{"formula": "HfFeGa5", "sg": "P4/mmm", "case": "-1.2% uniaxial strain along [100]", "xc": "DFT (r2SCAN)", "c [Å]": 6.655, "crystal density [g/cm^3]": 8.863, "mean nearest-neighbour (NN) spacing [Å]": 2.531, "smallest first-neighbour distance of gallium [Å]": 2.390, "longest Ga bond length in the first coordination shell [Å]": 2.888, "mean transverse normal strain [%]": 0.266}
{"formula": "anatase TiO2", "sg": "I41/amd", "case": "+1% biaxial strain in the (100) plane", "observed": "unstrained TiO2 (anatase, I41/amd): a = 3.785, c = 9.513 Å (powder, diffraction database), density 3.894 g/cm³ (298 K, X-ray density from lattice parameters)", "xc": "DFT (r2SCAN)", "c [Å]": 9.686, "crystal density [g/cm^3]": 3.813, "mean nearest-neighbour (NN) spacing [Å]": 1.938, "smallest first-neighbour distance of titanium [Å]": 1.929, "longest Ti bond length in the first coordination shell [Å]": 2.016, "ε⊥ (normal to the (100) plane) [%]": -0.804}
{"formula": "BeHg₂Zn₂Se₅", "sg": "I-4m2", "case": "uniaxial [100] strain of +2.4%", "xc": "hybrid DFT (HSE06)", "c [Å]": 29.12, "crystal density [g/cm^3]": 6.386, "mean nearest-neighbour (NN) spacing [Å]": 2.462, "smallest first-neighbour distance of zinc [Å]": 2.464, "longest Zn bond length in the first coordination shell [Å]": 2.487, "mean transverse normal strain [%]": -0.708}
{"formula": "Cs₂KRbCa₄Sb₄", "sg": "I4mm", "case": "uniaxial [100] strain of -1.5%", "xc": "DFT (r2SCAN)", "c [Å]": 17.34, "crystal density [g/cm^3]": 3.441, "mean nearest-neighbour (NN) spacing [Å]": 3.387, "smallest first-neighbour distance of calcium [Å]": 3.158, "longest Ca bond length in the first coordination shell [Å]": 3.176, "mean transverse normal strain [%]": 0.360}
{"formula": "TaGa", "sg": "P2₁/m", "xc": "DFT (r2SCAN)", "remark": "doubtful", "c [Å]": 5.248}
{"formula": "BeLiVO₄", "sg": "I-4", "case": "(100) plane strained biaxially by +1.5%", "xc": "DFT (r2SCAN)", "c [Å]": 7.744, "crystal density [g/cm^3]": 2.770, "mean nearest-neighbour (NN) spacing [Å]": 1.702, "smallest first-neighbour distance of lithium [Å]": 2.049, "longest Li bond length in the first coordination shell [Å]": 2.057, "ε⊥ (normal to the (100) plane) [%]": -1.046}
{"formula": "Ra₂LaSbO₆", "sg": "R-3", "case": "uniaxial [11-20] strain of +1.5%", "xc": "DFT-PBEsol", "c [Å]": 14.95, "crystal density [g/cm^3]": 8.142, "mean nearest-neighbour (NN) spacing [Å]": 2.228, "smallest first-neighbour distance of radium [Å]": 2.933, "longest Ra bond length in the first coordination shell [Å]": 3.279, "mean transverse normal strain [%]": -0.467}
{"formula": "trigonal elemental selenium", "case": "(10-10) plane strained biaxially by -1%", "observed": "unstrained Se (gray, P3121): a = 4.36, c = 4.95 Å (298 K); unstrained Se (hexagonal (metallic), P3121): density 4.79 g/cm³", "xc": "r2SCAN+D3(BJ)", "c [Å]": 4.971, "crystal density [g/cm^3]": 4.868, "mean nearest-neighbour (NN) spacing [Å]": 2.379, "smallest first-neighbour distance of selenium [Å]": 2.379, "longest Se bond length in the first coordination shell [Å]": 2.380, "ε⊥ (normal to the (10-10) plane) [%]": 1.742}
{"formula": "PbHgSe₂", "sg": "R3m", "xc": "r2SCAN+rVV10", "remark": "doubtful", "c [Å]": 23.97}
{"formula": "CaTl₂I₄", "sg": "C2/m", "case": "uniaxial [010] strain of -3.6%", "xc": "DFT-PBEsol", "remark": "doubtful", "c [Å]": 9.370}
{"formula": "Cd₃SbBr₃", "sg": "Pm", "xc": "hybrid DFT (HSE06)", "remark": "doubtful: two programs disagree under PBEsol", "c [Å]": 7.681}
{"formula": "K₂TlAsCl₆", "sg": "R3", "case": "(11-20) plane strained biaxially by +1.6%", "xc": "hybrid DFT (HSE06)", "c [Å]": 19.82, "crystal density [g/cm^3]": 2.880, "mean nearest-neighbour (NN) spacing [Å]": 2.687, "smallest first-neighbour distance of arsenic [Å]": 2.435, "longest As bond length in the first coordination shell [Å]": 2.602}
{"formula": "HgGaSSe", "sg": "R3m", "xc": "r2SCAN+D3(BJ)", "remark": "doubtful: two programs disagree under rVV10", "c [Å]": 47.38}
{"formula": "Al₂BP₂As", "sg": "I-4m2", "case": "uniaxial [100] strain of +1%", "xc": "DFT (r2SCAN)", "c [Å]": 16.19, "crystal density [g/cm^3]": 3.069, "mean nearest-neighbour (NN) spacing [Å]": 2.239, "smallest first-neighbour distance of phosphorus [Å]": 2.119, "longest P bond length in the first coordination shell [Å]": 2.344, "mean transverse normal strain [%]": -0.196}
{"formula": "NaRuF₆", "sg": "R-3", "observed": "a = 5.31, c = 14.77 Å (powder XRD)", "xc": "DFT (r2SCAN)", "c [Å]": 14.74, "crystal density [g/cm^3]": 3.395, "mean nearest-neighbour (NN) spacing [Å]": 1.919}
{"formula": "rutile plumbic oxide", "case": "uniaxial [100] strain of -1.5%", "observed": "unstrained PbO2 (plattnerite, P42/mnm): density 9.42 g/cm³ (natural mineral); unstrained PbO2 (rutile, P42/mnm): a = 4.946, c = 3.379 Å", "xc": "DFT (r2SCAN)", "c [Å]": 3.414, "crystal density [g/cm^3]": 9.419, "mean nearest-neighbour (NN) spacing [Å]": 2.160, "smallest first-neighbour distance of oxygen [Å]": 2.160, "longest O bond length in the first coordination shell [Å]": 2.180, "mean transverse normal strain [%]": 0.588}
{"formula": "L10 FePt", "sg": "P4/mmm", "case": "+1% uniaxial strain along [100]", "observed": "unstrained FePt (P4/mmm): a = 2.722, c = 3.7 Å (diffraction); unstrained FePt (tetraferroplatinum, tetragonal, P4/mmm): density 15.16 g/cm³", "xc": "DFT (r2SCAN)", "c [Å]": 3.714, "crystal density [g/cm^3]": 14.90, "mean nearest-neighbour (NN) spacing [Å]": 2.686, "smallest first-neighbour distance of iron [Å]": 2.686, "longest Fe bond length in the first coordination shell [Å]": 2.757, "mean transverse normal strain [%]": -0.260}
{"formula": "KYS₂", "sg": "R-3m", "observed": "c = 21.884 Å (X-ray diffraction)", "xc": "DFT-PBEsol", "remark": "doubtful", "c [Å]": 21.74}
{"formula": "Cs₃TeO₃F₃", "sg": "R3", "xc": "DFT (r2SCAN)", "remark": "doubtful: two programs disagree under PBEsol", "c [Å]": 16.48}
{"formula": "HoCo₃B₂", "sg": "P6/mmm", "case": "uniaxial [11-20] strain of +3%", "observed": "unstrained HoCo3B2 (P6/mmm): c = 3.029 Å (298 K)", "xc": "DFT-PBEsol", "c [Å]": 2.915, "crystal density [g/cm^3]": 9.530, "mean nearest-neighbour (NN) spacing [Å]": 2.182, "smallest first-neighbour distance of boron [Å]": 2.042, "longest B bond length in the first coordination shell [Å]": 2.059, "mean transverse normal strain [%]": -0.823}
{"formula": "tin oxalate", "sg": "C2/c", "observed": "a = 10.33, b = 5.48, c = 8.2 Å (powder X-ray diffraction, on the paper's own axes)", "xc": "r2SCAN+rVV10", "remark": "doubtful", "c [Å]": 8.163}
{"formula": "stannite Cu2ZnGeSe4", "sg": "I-42m", "case": "-2.4% uniaxial strain along [100]", "observed": "unstrained Cu2ZnGeSe4 (I-42m): c = 11.04 Å (reported as stannite, Cu/Zn disorder likely, X-ray diffraction); unstrained Cu2ZnGeSe4 (stannite, I-42m): density 5.549 g/cm³ (300 K, X-ray)", "xc": "DFT (r2SCAN)", "c [Å]": 11.29, "crystal density [g/cm^3]": 5.574, "mean nearest-neighbour (NN) spacing [Å]": 2.401, "smallest first-neighbour distance of selenium [Å]": 2.389, "longest Se bond length in the first coordination shell [Å]": 2.469, "mean transverse normal strain [%]": 0.912}
{"formula": "TlO₃Cl", "sg": "R3m", "observed": "a = 6.06, c = 8.15 Å (G0_7)", "xc": "DFT (r2SCAN)", "remark": "doubtful: two programs disagree under PBEsol", "c [Å]": 8.097}
{"formula": "MgCeSn", "sg": "I4/mmm", "case": "(100) plane strained biaxially by +1%", "xc": "DFT-PBEsol", "c [Å]": 16.26, "crystal density [g/cm^3]": 5.891, "mean nearest-neighbour (NN) spacing [Å]": 3.118, "smallest first-neighbour distance of tin [Å]": 3.076, "longest Sn bond length in the first coordination shell [Å]": 3.239, "ε⊥ (normal to the (100) plane) [%]": -0.758}
{"formula": "MgCdGe₂As₄", "sg": "I-4", "case": "uniaxial [100] strain of +2%", "xc": "hybrid DFT (HSE06)", "c [Å]": 11.11, "crystal density [g/cm^3]": 4.800, "mean nearest-neighbour (NN) spacing [Å]": 2.493, "smallest first-neighbour distance of magnesium [Å]": 2.624, "longest Mg bond length in the first coordination shell [Å]": 2.626, "mean transverse normal strain [%]": -0.688}
{"formula": "NaBa₂AgBr₆", "sg": "R3", "xc": "DFT (r2SCAN)", "remark": "doubtful: two programs disagree under PBEsol", "c [Å]": 19.91}
{"formula": "GaAlN₂", "sg": "P4/mmm", "case": "uniaxial [100] strain of +3%", "xc": "DFT (r2SCAN)", "c [Å]": 4.079, "crystal density [g/cm^3]": 5.741, "mean nearest-neighbour (NN) spacing [Å]": 2.039, "smallest first-neighbour distance of gallium [Å]": 2.039, "longest Ga bond length in the first coordination shell [Å]": 2.103, "mean transverse normal strain [%]": -0.518}
{"formula": "CuGa2AsS2", "sg": "I-4m2", "case": "-2% uniaxial strain along [100]", "xc": "hybrid DFT (HSE06)", "c [Å]": 16.53, "crystal density [g/cm^3]": 4.713, "mean nearest-neighbour (NN) spacing [Å]": 2.340, "smallest first-neighbour distance of sulfur [Å]": 2.324, "mean transverse normal strain [%]": 0.531}
{"formula": "AlGaSnI6", "sg": "R3", "case": "+0.5% uniaxial strain along [1-100]", "xc": "r2SCAN+D3(BJ)", "c [Å]": 23.39, "crystal density [g/cm^3]": 4.386, "mean nearest-neighbour (NN) spacing [Å]": 2.628, "smallest first-neighbour distance of iodine [Å]": 2.559, "longest I bond length in the first coordination shell [Å]": 2.665, "mean transverse normal strain [%]": -0.116}
{"formula": "LiBeAs", "sg": "P4/nmm", "case": "(100) plane strained biaxially by +3%", "observed": "unstrained LiBeAs (P4/nmm): a = 3.749, c = 6.219 Å (X-ray diffraction); unstrained LiBeAs (ZrSiS type, P4/nmm): density 3.41 g/cm³ (single crystal)", "xc": "DFT-PBEsol", "c [Å]": 6.337, "crystal density [g/cm^3]": 3.362, "mean nearest-neighbour (NN) spacing [Å]": 2.457, "smallest first-neighbour distance of arsenic [Å]": 2.314, "longest As bond length in the first coordination shell [Å]": 2.368, "ε⊥ (normal to the (100) plane) [%]": -0.468}
{"formula": "CuIn3Sb2Te2", "sg": "P-4m2", "case": "-2% uniaxial strain along [100]", "xc": "DFT (r2SCAN)", "c [Å]": 12.83, "crystal density [g/cm^3]": 5.793, "mean nearest-neighbour (NN) spacing [Å]": 2.731, "smallest first-neighbour distance of copper [Å]": 2.600, "longest Cu bond length in the first coordination shell [Å]": 2.616, "mean transverse normal strain [%]": 0.572}
{"formula": "TiNbVBi", "sg": "I4/mmm", "case": "(100) plane strained biaxially by +0.5%", "xc": "DFT (r2SCAN)", "c [Å]": 12.03, "crystal density [g/cm^3]": 9.101, "mean nearest-neighbour (NN) spacing [Å]": 2.796, "smallest first-neighbour distance of bismuth [Å]": 2.953, "longest Bi bond length in the first coordination shell [Å]": 3.008, "ε⊥ (normal to the (100) plane) [%]": -0.401}